DFT results

DFT (PBEsol) run on Ca₂HgO₃ (Immm, no. 71) finished: calculated band-gap energy = 0.67 eV
HSE06 hybrid DFT run on Mg₃HfTi₂Ag₆ (Cmmm, no. 65), on the lattice of Mg3HfTi2Pd6 finished: calculated band-gap energy = 0.00 eV
HSE06 hybrid DFT run on CoHgF₂ (R-3m, no. 166), spins parallel finished: calculated band-gap energy = 0.00 eV
HSEsol+SOC run on tetrabasic lead sulfate (Pb₅SO₈) finished: calculated band-gap energy = 3.11 eV
r2SCAN meta-GGA run on SrZn2Sb2 (P-3m1), +2.4% uniaxial strain along [1-100] finished: calculated band-gap energy = 0.00 eV; vs lab value: unstrained SrZn2Sb2 (P-3m1): band gap = 0.27 eV (polycrystal, thermal gap from the Seebeck maximum)
DFT-LDA run on Mg₃WO₆ (R3, no. 146) finished: calculated band-gap energy = 3.24 eV
MS-PBEl run on Zr₃Ir₂PdGaAl₂ (Amm2, no. 38) finished: calculated band-gap energy = 0.00 eV
HSE06 hybrid DFT run on ZnTiO₃ (R32, no. 155) finished: calculated band-gap energy = 3.87 eV; vs lab value: ZnTiO3 (R-3): band gap = 3.1 eV
TM run on Ga6S2Se2Te5 (C2/m) finished: calculated band-gap energy = 0.00 eV
DFT (PBEsol) run on Ca₂TiO₄ (I4/mmm, no. 139) finished: calculated band-gap energy = 1.88 eV
rev-vdW-DF2 run on Pb₃Te₄ (R-3m, no. 166) finished: calculated band-gap energy = 0.00 eV
r2SCAN meta-GGA run on chalcopyrite AgGaS2 (I-42d) finished: calculated band-gap energy = 1.54 eV; vs lab value: band gap = 2.62 eV (298 K)
optB88-vdW run on Ga2Bi2Te5 (P-3m1) finished: calculated band-gap energy = 0.00 eV
r2SCANh run on Pb₂SnZnS₄ (Pm, no. 6), at 2 GPa finished: calculated band-gap energy = 1.69 eV
CAM-B3LYP run on Sn₃PbO₈ (Pm, no. 6), -1% biaxial strain in the (001) plane finished: calculated band-gap energy = 4.77 eV
r2SCAN meta-GGA run on ZrTiPd₂Si₂ (R3m, no. 160), +1.6% biaxial strain in the (11-20) plane finished: calculated band-gap energy = 0.70 eV
TPSS run on PtPdSi (Amm2, no. 38) finished: calculated band-gap energy = 0.00 eV
GW (G0W0@HSE06) run on Pb₃SeTe₂ (I4/mmm, no. 139) finished: calculated band-gap energy = 0.83 eV
r2SCAN+rVV10 run on C14H14N4O4 (P-1), at 1 GPa finished: calculated band-gap energy = 1.87 eV
HSE06@PBE run on KSbF₆ (Fm-3m, no. 225), +1.5% uniaxial strain along [001] finished: calculated band-gap energy = 7.82 eV
PBEsol+D3(BJ) run on C8O4S2 (Pca21) finished: calculated band-gap energy = 1.36 eV
r2SCAN-L run on Y₆ScInN₈ (P2/m, no. 10) finished: calculated band-gap energy = 0.74 eV
r2SCAN+D3(BJ) run on Hf2PtSe3Te3 (Cm), +1.6% uniaxial strain along [100] finished: calculated band-gap energy = 0.48 eV
DFT (PBEsol) run on MnFe₃N₄ (Pc, no. 7) finished: calculated band-gap energy = 0.00 eV
M06-SX run on C₆H₁₁NO₂ (Pna2₁, no. 33), at 4 GPa finished: calculated band-gap energy = 6.86 eV
HSE06 hybrid DFT run on Sr₄Hf₃RuO₁₂ (P4/mmm, no. 123) finished: calculated band-gap energy = 0.00 eV
HSE06 hybrid DFT run on Pt₆Pd₅Si (Cmmm, no. 65) finished: calculated band-gap energy = 0.00 eV
SCAN run on HfSi₃O₈ (P2/m, no. 10) finished: calculated band-gap energy = 2.28 eV
PBEsol+D3 run on Cd₈S₆TeSe (Pm, no. 6) (remark: doubtful: the gap is so narrow that the bands may be crossed or inverted) finished: calculated band-gap energy = 0.08 eV
evGW@r2SCAN run on Al₆P₄SbAs (C222, no. 21) finished: calculated band-gap energy = 2.05 eV
HSE06 hybrid DFT run on Cs₂SnBrCl₃I₂ (Cm, no. 8) finished: calculated band-gap energy = 2.27 eV
HSE06 hybrid DFT run on Sr₂TeSeV₄O₁₆ (C2/m, no. 12), at 1.5 GPa finished: calculated band-gap energy = 2.34 eV